Formula & Symmetry & Case & Functional & Remark & Result & measured \\
\hline
tetragonal rutile vanadium dioxide & - & substitutional Br on the O site, 1 in 16 & PBEsol & - & density of states within about 0.4 eV of the Fermi level 0.525 states/eV per atom; spin polarisation near the Fermi level 59.83 %; net spin moment of the cell 6.994 μB; largest spin moment on one atom 1.140 μB & - \\
2H-tungsten disulphide & - & substitutional Zr on the W site, 1 in 8 & r2SCAN+D3(BJ) & - & substitution energy -0.66 eV & - \\
WIr8 & I4/mmm & (001) surface, 5.8 Å film & r2SCAN+SOC & - & density of states within about 0.2 eV of the Fermi level 1.115 states/eV per atom & - \\
Ag2Cu & P-3m1 & Li substituting for Ag (site 1 of 3), 1 in 24 & r2SCAN+SOC & doubtful: it includes the strain energy of another functional's geometry & substitution energy -0.51 eV & - \\
Ge2 Si1 & C2 & (001)-oriented surface, 12.1 Å film, hydrogen-capped & SG4 & doubtful: it includes the strain energy of another functional's geometry & surface energy relative to the bulk and H2 molecules 0.467 J/m² & - \\
Co1 Hf1 In1 Ni1 & F$\bar{4}$3m & - & AM05 & - & magnetic moment 0.00 μB/atom & - \\
Nb1 O6 Ta2 & P4$_{2}$/mnm & neutral Nb vacancy defect, 36-atom cell & r2SCAN+SOC & - & density of states within about 0.4 eV of the Fermi level 0.178 states/eV per atom & - \\
Ca1 P2 Ru2 & I4/mmm & - & r2SCAN & - & lattice constant a 4.046 Å; lattice constant c 9.845 Å & a = 4.046, c = 9.771 Å (X-ray diffraction) \\
Ti5Ir3 & P4/mmm & Mo substituting for Ti (site 3 of 3), 1 in 20 & r2SCAN & - & lattice constant a 3.086 Å; lattice constant c 12.74 Å; mean distance from the doped site to its 14 nearest neighbours 2.898 Å; change in volume per atom 0.090 % & - \\
Ir2 Tm1 & Fd$\bar{3}$m & neutral Tm vacancy defect, 24-atom cell, Ir-rich & r2SCAN & doubtful: the cells may be in different spin or electronic states, so their differences needn't come from the stated change & formation energy -0.83 eV & - \\
Ag1 Ba1 F5 & P$\bar{1}$ & (001)-oriented surface, 7.6 Å film & HISS & doubtful: it includes the strain energy of another functional's geometry & surface energy 0.16 J/m2 & - \\
CdSnBi2 & I-42d & - & mBEEF & - & density of states within about 0.2 eV of the Fermi level 0.093 states/eV per atom & - \\
Ge2 Sn1 Sr2 & P4/mbm & neutral Ge on the Sn site, 30-atom cell, from the pure elements & BEEF-vdW & doubtful: it includes the strain energy of another functional's geometry & formation energy 0.41 eV & - \\
Ag1 Lu1 Sn1 & P6$_{3}$mc & (10$\bar{1}$0)-oriented surface, 8.0 Å film & MACE-MPA-0 (machine-learned potential) & - & surface energy 1.01 J/m2 & - \\
Mg2MoPd9 & P4/mmm & Cd substituting for Mg, 1 in 8 & optPBE-vdW & doubtful: it includes the strain energy of another functional's geometry & substitution energy 0.99 eV & - \\
C2 In2 V1 Zr3 & P3m1 & - & AM05 & - & density of states within about 0.4 eV of the Fermi level 0.451 states/eV per atom & - \\